DFT results

With r2SCAN+rVV10, we obtain for stannite-type CuZn$_2$InSe$_4$ an E$_f$ of -0.68 eV atom⁻¹. Calculations on Al$_2$SiTe (I-42d, #122) with r2SCAN+rVV10 yield a shear modulus of 33 GPa and a Young modulus of 83 GPa. Calculations on Hf$_2$NiP (P2$_1$/m, #11) with DFT-r2SCAN yield a bulk modulus B$_0$ of 176 GPa. Calculations on Ti3Ir3Al2 (P4/mmm) with DFT-PBEsol yield an average volume per atom of 14.6 Å³ per atom. Calculations on Ti$_3$PtN (R-3c, #167) with r2SCAN, harmonic yield a r2SCAN wavenumber of the lowest Γ-point optical phonon (negative when imaginary) of -30 cm-1, a r2SCAN frequency of the highest-lying Γ phonon before the LO-TO correction of 626 cm-1, a lowest wavenumber of the cell-doubling phonons calculated with r2SCAN (negative if imaginary) of 66 cm-1, a phonon ω$_{min}$ (r2SCAN, negative if imaginary, else 0) of -30 cm-1 and a highest lattice vibrational frequency from the r2SCAN meta-GGA of 626 cm-1. Calculations on DyWB$_4$ (Pbam, #55) with DFT-r2SCAN (remark: 4f moments left out) yield a net magnetization of 0.00 μ_B/atom. With r2SCAN+U, we obtain for Li$_4$Ni$_3$Co(PO$_4$)$_4$ (Pm, #6) an E$_f$ of -2.27 eV atom⁻¹. Calculations on Zn$_4$Se$_3$S (R3m, #160) with the RPA on the bulk modulus (on r2SCAN's orbitals) yield a random phase approximation (RPA) bulk modulus B of 68.9 GPa. With DFT-r2SCAN, we obtain for Nb$_2$Mn$_3$Ni(10-12) surface (P6$_3$/mmc, #194) a work function of 3.84 eV. Calculations on HfW$_7$ (Im-3m, #229) with PBEsol+DMFT at 600 K with a fixed double counting yield a smaller of the magnetic-ion shares of the valence and conduction band edge states in DMFT, taken as 0 when no gap exists or a wide band sets it of 0.00 %. With r2SCAN+rVV10, we obtain for cesium magnesium chloride (P6$_3$/mmc, #194) a shear modulus of 10 GPa and a Young modulus of 26 GPa. Calculations on Sr4V4O11 (C2/m) with DFT-HSE06 yield a largest site-resolved magnetic moment of 1.49 μ_B, a magnetization of 0.00 T and an energy change from FM to the most stable non-FM ordering of -3 meV per magnetic atom. With DFT-r2SCAN, we obtain for K2P2S6 (Immm) an average volume per atom of 26.5 Å³ per atom. With r2SCAN+rVV10, we obtain for CaAuAs(10-11) surface (P6$_3$/mmc, #194) a work function of 3.05 eV. With DFT-r2SCAN, we obtain for Mn$_3$Fe(1 1 0) surface (Pmmm, #47) a work function of 4.53 eV. Calculations on BaPb$_2$Cl$_6$ (P-31m, #162) with DFT-r2SCAN yield an E$_f$ of -1.85 eV atom⁻¹. Calculations on Lu$_3$AlO$_6$(12-32) surface (R-3, #148) with DFT-r2SCAN yield an E$_{surf}$ of 1.63 J/m2. With DFT-r2SCAN, we obtain for LiNbO3-type gallium ferrite a largest site-resolved magnetic moment of 3.78 μ_B, a magnetization of 0.00 T and an energy change from FM to the most stable non-FM ordering of -222 meV per magnetic atom. As measured, FeGaO3 (Pna21) has an ordered moment of 3.9 μB (for Fe, Fe1 site). As measured, FeGaO3 (orthorhombic Pc2_1n, Pna21) has a saturation moment per atom of 0.09 μB (ceramic, 5 K, vibrating sample magnetometry). Calculations on CdZn$_2$O$_3$ (Cmc2$_1$, #36) with DFT-HSE06 yield a calculated E$_g$ of 1.87 eV. With DFT-r2SCAN, we obtain for antiperovskite Fe$_3$SnC a largest site-resolved magnetic moment of 2.20 μ_B, a magnetization of 0.00 T, an absolute DOS spin polarization at E$_F$ of 0.00 % and an energy change from FM to the most stable non-FM ordering of -63 meV per magnetic atom. Calculations on Hg$_2$BeTe$_3$ (Cmc2$_1$, #36) with DFT-r2SCAN yield a net magnetization of 0.00 μ_B/atom. With DFT-HSE06, we obtain for Tl$_3$PmS$_3$ (P2$_1$/m, #11) (remark: 4f levels left out) a calculated direct gap E$_g$^dir of 2.16 eV and a calculated band gap with SOC of 1.58 eV. Calculations on CaHPO4 (P1) with DFT-r2SCAN yield a net magnetization of 0.00 μ_B/atom. With G0W0 from r2SCAN, we obtain for FeCrTeO$_6$ (P4$_2$nm, #102) a minimum spin-conserving direct band gap (r2SCAN+G0W0) of 2.22 eV, a spin splitting of the conduction band edge (r2SCAN+G0W0) of 0.83 eV, a r2SCAN+G0W0 band gap of 2.22 eV and a spin splitting ΔE$_{VBM}$ (G₀W₀/r²SCAN) of 0.78 eV. Calculations on the (10-14) surface of CdAlSbTe (R3m) with r2SCAN+rVV10 yield an E$_{surf}$ of 0.69 J/m2. With r2SCAN+rVV10, we obtain for CuCdGaS3 (C2221) an average volume per atom of 20.4 Å³ per atom. Calculations on chalcopyrite zinc tin phosphide(0 0 1) surface (I-42d, #122) with DFT-r2SCAN yield an E$_{surf}$ of 0.86 J/m2. Calculations on Ba$_2$YbTaO$_6$ (Fm-3m, #225) with DFT-r2SCAN (remark: the magnetic order is undecided) yield a net magnetization of 0.10 μ_B/atom. Calculations on ReNi (P4/mmm) with DFT-r2SCAN yield a density of 16.17 g/cc, an energy relative to the most stable decomposition products of 176 meV atom⁻¹, an atomization energy per atom of 6.00 eV atom⁻¹ and a D(E$_F$) of 1.10 per eV per atom. With DFT-r2SCAN, we obtain for Zr$_6$NiBi$_2$ (P-62m, #189) a net magnetization of 0.00 μ_B/atom. With r2SCAN+rVV10, we obtain for Pt$_3$PbSnSe$_2$ (R-3m, #166) (without spin polarization) a shear modulus of 12.9 GPa and a Young modulus of 36.6 GPa. With DFT-r2SCAN, we obtain for LiNbO3-type lithium tantalate(01-12) surface an E$_{surf}$ of 1.07 J/m2.